DFT results

HSE06 predicts that C3 Ge1 Pb2 Si1 Sn1 in P1 has a formation energy of 0.9 eV/atom.

r2SCAN predicts that Pd1 Pt3 Y4 in P4/mmm has a phonon-limited resistivity at 300 K of 12 μΩ cm.

HSE06 gives Ca1 Cu2 in Imma an elastic Debye temperature of 283.7 K.

PBEsol gives H1 K1 Te1 in P1 a lattice constant a of 5.590 Å, a lattice constant b of 5.611 Å, a lattice constant c of 6.099 Å, a density of 3.317 g/cm³, a mean distance to the nearest neighbour of 2.192 Å and a mean distance from Te to its nearest neighbour of 2.874 Å.

HSE06 predicts that Sn1 Te1 Zr1 in P4/nmm (remark: doubtful: it includes the strain energy of another functional's geometry) has a formation energy of -0.8 eV/atom.

PET-MAD-S 1.6 (machine-learned potential) predicts that Mg8 O1 Te7 in P3m1 has a bulk modulus of 40 GPa.

PBEsol predicts that Cs1 Ir1 S2 in R3̄m has an elastic constant C13 of 43.22 GPa, an elastic constant C33 of 99.61 GPa, an elastic constant C44 of 40.55 GPa, a Poisson's ratio (Hill average) of 0.257, a longitudinal speed of sound in a polycrystal of 4.295 km/s and a transverse speed of sound in a polycrystal of 2.458 km/s.

Experimentally, Pd (Fm-3m) has a volume of 14.71 Å³/atom (diffraction). MACE-MPA-0 (machine-learned potential) predicts that palladium in R3̄m has a volume of 16 Å³/atom.

BEEF-vdW predicts that Al1 Co1 Ir1 Zr1 in F4̄3m has a net magnetic moment of 0.2 μB/atom.

HSE06 predicts that Al1 N6 Sc1 Y4 in C2/m (remark: doubtful: the cell and its end members may not have kept one structure) has an energy of mixing from Y2ScN3 and Y2AlN3 in the Immm structure of 16.83 meV/atom.

SevenNet-l3i5 (machine-learned potential) gives As2 Ca1 in P2₁/m a highest zone-centre vibration of the computed cell of 223.9 cm⁻¹.

PBEsol+DMFT gives Al5 Rh1 in P6̄2m a calculated band gap of 0.0 eV.

LDA predicts that Cl4 Ir4 O3 S1 in P3m1 (remark: doubtful: it relaxed to a cell whose proportions differ from the given one's by over 8%) has a formation energy of -0.5 eV/atom.

PBEsol gives wolframite-type scandium orthoniobate in P2/c (+2% axial strain along [001] at fixed cross-section) a lowest optical phonon at the zone centre (negative if imaginary) of 130.1 cm⁻¹, a mean electronic relative permittivity of 5.490 and a long-wavelength refractive index (mean over directions) of 2.343.

PET-OMAD-S (machine-learned potential) gives Al1 Ga1 In6 Sb8 in R3m a bulk modulus of 42 GPa.

r2SCANh gives O6 Pb2 Ti1 in P3̄1m a calculated band gap of 2.2 eV.

PBEsol predicts that Mg4OTe3 in R3m (remark: doubtful) has a mean electronic relative permittivity of 5.838 and a long-wavelength refractive index (mean over directions) of 2.416.

r2SCAN+SOC gives Au1 Cu1 Ga4 La6 in I4/mmm a formation energy of -0.6 eV/atom.

vdW-DF gives B3PAsSb in Imm2 (at 9 GPa) a volume of 14 Å³/atom.

As measured, Si0.5Ge0.5 (alloy, amorphous) has an optical gap of 1.45 eV (film, hydrogenated a-Si,Ge:H, about 50 at.% Ge, glow discharge, Tauc plot). HSE06 predicts that Ge1 Si1 in P6̄m2 (at p = 1.5 GPa) has a calculated band gap of 0.9 eV.

WC predicts that Al7 Cu1 in C2/m has a density of states within about 0.2 eV of the Fermi level of 0.373 states/eV per atom.

PET-OMAD-S (machine-learned potential) gives SrSn2 in Pnma a bulk modulus of 26 GPa.

HSE06 gives Al1 B3 Ga1 N5 in R3m (at p = 5 GPa) (remark: without LO-TO splitting) a highest zone-center phonon frequency of 1276 cm-1.

WC gives Al1 P1 Pb1 in P3m1 a density of states within about 0.2 eV of the Fermi level of 0.451 states/eV per atom.

PET-OMat-S (machine-learned potential) gives LaZr2Ga2 in I4/mmm a bulk modulus of 71 GPa.

HSE06 predicts that As1 La2 O2 Sb1 Zn2 in P4mm (+1.6% (001) biaxial strain) has a strain normal to the (001) plane of -1.432 %.

vdW-DF3-opt2 gives Au1 Ca1 Cs1 Te2 in Cmme a volume of 38 Å³/atom.

TASK predicts that Ag1 S1 Se1 Y1 in R3m (same cell size and shape as NaYSSe) has a calculated smallest direct gap of 3.383 eV.

LDA gives CuAl2-type Ta₂Ni in I4/mcm a density of states within about 0.2 eV of the Fermi level of 0.993 states/eV per atom.

PBEsol predicts that La2Pt2Hg in Immm has a density of states within about 0.2 eV of the Fermi level of 0.580 states/eV per atom, a shear modulus (Hill average) of 26.79 GPa, a Young's modulus (Hill average) of 73.56 GPa, a Poisson's ratio (Hill average) of 0.373, a longitudinal speed of sound in a polycrystal of 3.260 km/s and a transverse speed of sound in a polycrystal of 1.468 km/s.

r2SCAN predicts that Cu1 Ga1 P1 Pd4 in P4/mmm has a formation energy of -0.5 eV/atom.

r2SCAN predicts that lanthanum copper oxytelluride in P4/nmm has a lowest optical phonon at the zone centre (negative if imaginary) of 17.68 cm⁻¹, a mean electronic relative permittivity of 8.004 and a long-wavelength refractive index (mean over directions) of 2.829.